DFT results

Calculations on NiHg4 (Im-3m) with DFT (r2SCAN) yield a density of states within about 0.4 eV of the Fermi level of 0.271 states/eV per atom.
Calculations on a substitutional Sn impurity at the Ge site (Sn_Ge) in GeO2 (Ima2) (doped with 12.5% tin) with DFT (r2SCAN) yield a calculated widest gap near the Fermi level of 4.042 eV and a calculated gap between filled and empty levels of 4.042 eV. Experimentally, undoped GeO2 (rutile, P42/mnm) has a band gap of 4.68 eV (10 K, optical absorption).
Calculations on the Sc3Ru2Ir(110) surface (P4/mmm) (film thickness 6.7 Å) with DFT (PBEsol) yield a density of states within about 0.2 eV of the Fermi level of 0.963 states/eV per atom.
With vdW-DF2, we obtain for a neutral Pt-on-Si antisite in Ti5Pt5Ge3Si2 (Imm2) (30-atom cell, from the pure elements) (remark: doubtful: it includes the strain energy of another functional's geometry) a defect formation energy of 2.10 eV.
Calculations on the MgLa3Zn4(10-10) surface (R-3m) (film thickness 5.8 Å) with DFT (r2SCAN) yield a mean distance to the nearest neighbour of 2.879 Å, a distance between the film's outermost nuclei of 4.431 Å and a shortest distance between two atoms of 2.736 Å.
Calculations on Ag2Zn2InGaS6 (P1) with HSEsol (remark: doubtful: it includes the strain energy of another functional's geometry) yield an energy of mixing from AgZnGaS3 and AgZnInS3 in the Cm structure of 1.789 meV/atom.
Calculations on the (110) surface of MgPtPdAl (F-43m) (13.1 Å film) with optB88-vdW yield a work function of 4.30 eV.
Calculations on the (11-20) surface of YScCu2Ga2 (P-3m1) (6.4 Å film) with HSE12 yield a work function of 4.16 eV.
With hybrid DFT (HSE06), we obtain for In3GaAl4Sb8 (Pm) a mean distance from Sb to its 4 nearest neighbours of 2.730 Å.
Calculations on Zr6MnSn2 (P-62m) with DFT (r2SCAN) yield a density of states within about 0.4 eV of the Fermi level of 0.961 states/eV per atom.
Calculations on a substitutional Ga impurity at the Nb site (Ga_Nb) in Cu3Nb2O8 (P-1) (on 1 of 4 sublattice sites) with DFT (PBEsol) (remark: not the ground state; doubtful: the moment doesn't fit the electron count, so bands are partly filled on this k-mesh) yield a density of states within about 0.4 eV of the Fermi level of 0.302 states/eV per atom, a spin polarisation near the Fermi level of 8.89 %, a net spin moment of the cell of 3.57 μB and a largest spin moment on one atom of 0.521 μB.
Calculations on Ru substituting for Cu in chalcopyrite CuAlSe2 (I-42d) (1 in 8) with DD-RSH-CAM yield a calculated widest gap near the Fermi level of 2.385 eV, a calculated gap between filled and empty levels of 2.385 eV, a net spin moment of the cell of 3 μB and a largest spin moment on one atom of 2.229 μB. Measurements on undoped CuAlSe2 (chalcopyrite, I-42d) find a band gap of 2.67 eV.
With DFT (PBEsol), we obtain for the In4AlN5(100) surface (I-4m2) (film thickness 5.1 Å) (remark: doubtful: the cells may differ in a second way, such as a distortion that only some of them made, so their differences needn't come from the stated change) a calculated smallest direct gap of 0.514 eV.
With HISS, we obtain for a substitutional K impurity at the La site (K_La) (3-fold site) in La7Pt2Te2 (Imm2) (on 1 of 21 sublattice sites) a density of states within about 0.4 eV of the Fermi level of 0.751 states/eV per atom.
With rVV10, we obtain for a substitutional S impurity at the Se site (S_Se) in HfSeTe (C2/m) (on 1 of 12 sublattice sites) a density of states within about 0.4 eV of the Fermi level of 0.178 states/eV per atom.
Calculations on Ta4CoSi (I422) with DFT (r2SCAN) yield an energy of formation of -0.43 eV per atom.